HSE06 predicts that ZnSiN<sub>2</sub> (P3m1) has a volume of 11 Å³ per atom.
HSEsol predicts that ZnSi(BO<sub>3</sub>)<sub>2</sub> (R-3) has a volume of 8 Å³ per atom.
PBEsol predicts that MgB<sub>2</sub>C<sub>2</sub> (Pbcn) has a volume of 9 Å³ per atom.
r2SCAN predicts that NbOsAs (F-43m) has a volume of 18 Å³ per atom.
r2SCAN+rVV10 predicts that Na<sub>3</sub>Ba<sub>2</sub>Ir<sub>6</sub>B<sub>6</sub> (I4/mmm) has a volume of 19 Å³ per atom.
r2SCAN+U gives MnSiO3 (P21/c) a volume of 12 Å³ per atom. Experimentally, it has a volume of 11.39 Å³/atom (diffraction).
r2SCAN+rVV10 gives BaLa<sub>2</sub>SnOSe (P4/nmm) a volume of 30 Å³ per atom.
r2SCAN gives CoPt2Zn (P4/mmm) a volume of 14 Å³ per atom.
r2SCAN predicts that Mn<sub>3</sub>GeC (Pm-3m) has a volume of 13 Å³ per atom. Experimentally, Mn3GeC (I4/mcm) has a volume of 11.68 Å³/atom (diffraction).
r2SCAN+rVV10 predicts that Ag2HgGeTe4 (P-42m) has a volume of 32 Å³ per atom.
r2SCAN predicts that MgRe<sub>2</sub>N<sub>4</sub> (P2) has a volume of 11 Å³ per atom.
r2SCAN gives Ni12Zn3GaN3 (R-3m) a volume of 10 Å³ per atom.
r2SCAN predicts that Y7H2O7F5 (R3) has a volume of 13 Å³ per atom.
r2SCAN predicts that Zr<sub>16</sub>Al<sub>4</sub>C<sub>13</sub>S<sub>7</sub> (P3m1) has a volume of 15 Å³ per atom.
r2SCAN+rVV10 gives MgInSi<sub>2</sub>Te<sub>6</sub> (R3) a volume of 30 Å³ per atom.
HSEsol gives Cd<sub>16</sub>Zn<sub>15</sub>InPTe<sub>31</sub> (Cm) a volume of 31 Å³ per atom.
r2SCAN+rVV10 predicts that Cu<sub>3</sub>TaTe<sub>2</sub>Se<sub>2</sub> (F-43m) has a volume of 24 Å³ per atom.
r2SCAN+rVV10 predicts that K<sub>2</sub>SbAsF<sub>10</sub> (P-1) has a volume of 15 Å³ per atom.
r2SCAN+rVV10 predicts that Ni2P (P-62m) has a volume of 11 Å³ per atom. In the lab, it shows a volume of 11.17 Å³/atom (diffraction).
r2SCAN+rVV10 predicts that RePt<sub>2</sub> (P-3m1) has a volume of 15 Å³ per atom.
r2SCAN predicts that Sr<sub>2</sub>La<sub>2</sub>Cu<sub>3</sub>O<sub>10</sub> (I4/mmm) has a volume of 12 Å³ per atom.
r2SCAN+rVV10 predicts that KCoGa<sub>4</sub> (Pmma) has a volume of 20 Å³ per atom.
r2SCAN+rVV10 gives La<sub>4</sub>Te<sub>3</sub> (I-43d) a volume of 32 Å³ per atom.
r2SCAN+U gives Ba<sub>2</sub>CoSbO<sub>6</sub> (Amm2) a volume of 14 Å³ per atom.
r2SCAN gives TiCu<sub>2</sub>Zn (Fm-3m) a volume of 13 Å³ per atom.
r2SCAN+rVV10 gives Sc<sub>6</sub>Sb<sub>5</sub>Se (C2/m) a volume of 24 Å³ per atom.
r2SCAN predicts that Ra4CuAsS3 (P63/mmc) has a volume of 33 Å³ per atom.
optB86b-vdW predicts that CuBeTe<sub>2</sub> (P-3m1) has a volume of 24 Å³ per atom.
r2SCAN+rVV10 predicts that Sr3SiO (Pnma) has a volume of 25 Å³ per atom. In experiments on it, the volume is 25.54 Å³/atom (diffraction).
r2SCAN+rVV10 gives Li2CdSnSe4 (I-42m) a volume of 26 Å³ per atom. Measurements on Li2CdSnSe4 (Pna21) find a volume of 25.80 Å³/atom (293 K, diffraction).
r2SCAN gives K<sub>2</sub>NaSrCaY<sub>3</sub>Mn<sub>4</sub>O<sub>16</sub> (P-1) a volume of 12 Å³ per atom.
r2SCAN+rVV10 gives RbKCuVSe4 (F222) a volume of 28 Å³ per atom.